Simulation summary

- In2GaAlSb3P in Cm: r²SCAN atomic volume 29.6 Å3/atom
- TiNbMoGa in P4mm: HSE06 atomic volume 16.0 Å3/atom
- CuHg2BS4 in I-4: PBEsol atomic volume 18.8 Å3/atom
- SrLaO4 in Cm: MACE-MPA-0 (machine-learned potential) atomic volume 16.9 Å3/atom
- AgHg2GaTe4 in I-42m, -1.2% biaxial strain in the (001) plane: LDA atomic volume 31.4 Å3/atom
- Cu2Sn in Fm-3m: LDA atomic volume 17.0 Å3/atom
- NiAs-type AlAs in P63/mmc: PET-OMat-S (machine-learned potential) atomic volume 18.7 Å3/atom [experimental value: AlAs (F-43m): volume 22.67 Å³/atom (diffraction)]
- high-cristobalite aluminum orthophosphate: BLYP atomic volume 18.2 Å3/atom [experimental value: AlPO4 (P3121): volume 12.89 Å³/atom (diffraction)]
- zinc-blende CdTe in F-43m, at 1 GPa: AM05 atomic volume 34.3 Å3/atom [experimental value: CdTe (F-43m) at ambient pressure: volume 34.01 Å³/atom (diffraction)]
- RbCdAlBr6 in P312: r²SCAN atomic volume 34.9 Å3/atom
- ordered Cd0.75Hg0.25Te in P-43m: PET-OMat-S (machine-learned potential) atomic volume 36.5 Å3/atom
- Nb8Ni3Ru in C2/m: PBEsol atomic volume 15.4 Å3/atom
- Y2RhSi in Amm2: r²SCAN atomic volume 21.9 Å3/atom
- ordered Ga0.5In0.5F2 in C2/c: PBEsol atomic volume 14.2 Å3/atom
- HfSn2 in Cmcm, -0.75% biaxial strain in the (001) plane: HSE06 atomic volume 22.4 Å3/atom
- cubic YOH in F-43m: HSE12 atomic volume 12.1 Å3/atom